Computed values

1. cubic CsRbW4S12 (F-43m, No. 216): DFT (PBEsol) theoretical density 4.588 g cm⁻³, average nearest-neighbour interatomic distance 2.516 Å, lattice parameter a 12.47 Å, average of the 2 shortest interatomic distances from the S site 2.348 Å
2. monoclinic Zr5Te2Se2 (C2/m, No. 12): DFT (PBE) E_f -1.02 eV per atom
3. rhombohedral YSc5In2N8 (R3m, No. 160), +1.5% [11-20] uniaxial strain: DFT (PBE) calculated E_gap 0.67 eV
4. monoclinic HfZr2TiO8 (P2/m, No. 10), (001) biaxial strain, ε = +2%: DFT (PBEsol) mean atomic volume 12.2 A^3/atom
5. tetragonal V2AsO5 (I4_1/amd, No. 141): PBE+U largest single-site spin moment (m_max) 2.320 μ_B
6. Na2AlBC2 (P-6m2): PET-MAD-S 1.6 (machine-learned potential) stiffness matrix element C44 33.57 GPa
7. GeSi2N4 (Cc), -3% biaxial strain in the (001) plane: DFT (PBE) (remark: doubtful) hole eff. mass (directional harmonic avg.) 1.293 mₑ
8. orthorhombic ordered Ge0.375Si0.625 (Pmm2, No. 25), (001) biaxial strain, ε = +3%: AM05 (remark: doubtful) ΔE vs. the undeformed cell 16.93 meV atom⁻¹
9. Mo4S5Se3 (Cm): PBE+D3(BJ) minimum first-shell coordination distance d_min of S 2.397 Å, maximum first-shell bond length around sulfur 2.407 Å
10. orthorhombic Y3Sc3FeSb2 (Amm2, No. 38), +2% [010] uniaxial strain: vdW-DF-C09 mean atomic volume 23.7 A^3/atom
11. trigonal In2GaAs3 (P3m1, No. 156): PET-OMat-S (machine-learned potential) (remark: without LO-TO splitting) highest Γ-point phonon frequency 233 cm^-1
12. Ge7C (Cm): PET-OMat-S (machine-learned potential) bulk modulus K 68 GPa
13. monoclinic ordered Mg0.2Zn0.8O (C2/m, No. 12), (001) plane strained biaxially by -1.5%, remaining dimensions unchanged: DFT (PBEsol) static relative permittivity 19.2
14. rhombohedral perovskite potassium niobate: DFT (PBEsol) stiffness matrix element C33 227.2 GPa, stiffness matrix element C44 28.52 GPa, Poisson's ratio (Voigt–Reuss–Hill average) 0.367, longitudinal acoustic velocity (polycrystalline average) 6.216 km/s, S-wave velocity of the polycrystalline material 2.846 km/s, Debye temperature from elastic constants 405.6 K
15. monoclinic NiCu4 (C2/m, No. 12), (001) biaxial strain, ε = +3%: DFT (PBE) mean atomic volume 12.0 A^3/atom
16. Ba4Y2Co6O13 (Fmmm): PBE+U mean atomic volume 14.6 A^3/atom
17. HfTiGeSi3 (C2): DFT-LDA electronic density of states near the Fermi level (within about 0.2 eV) 0.339 states/eV per atom
18. hexagonal V4CP2 (P-62m, No. 189), -4.5% [11-20] uniaxial strain: PET-OMAD-S (machine-learned potential) mean atomic volume 11.3 A^3/atom
19. hexagonal MnNiAs (P-62m, No. 189), at 6 GPa: DFT (PBE) magnetic moment per atom 0.82 μB per atom
20. AgNO2 (Imm2), +2.4% uniaxial strain along [100], other dimensions held: GW (G₀W₀@PBE) calculated E_gap 3.19 eV
21. rhombohedral Sc2MgO4 (R3m, No. 160), at 2.5 GPa: DFT (PBE) calculated minimum direct band gap 3.384 eV
22. monoclinic PdNi7 (P2/m, No. 10), (001) biaxial strain, ε = -1.5%: DFT (PBEsol) calculated E_gap 0.00 eV
23. tetragonal strontium hafnate (SrHfO3) (P4/mbm, No. 127), +1.5% strain along [110], no Poisson relaxation: DFT (PBEsol) calculated minimum direct band gap 3.764 eV; vs expt.: SrHfO3 (Pnma): band gap 6.1 eV (film, spectroscopic ellipsometry)
24. trigonal MgCd2S2Se (P3m1, No. 156), (11-20) plane strained biaxially by -2.4%, remaining dimensions unchanged: MACE-MPA-0 (machine-learned potential) frequency of the lowest Γ-point optical mode (negative values denote imaginary frequencies) 23.77 cm^-1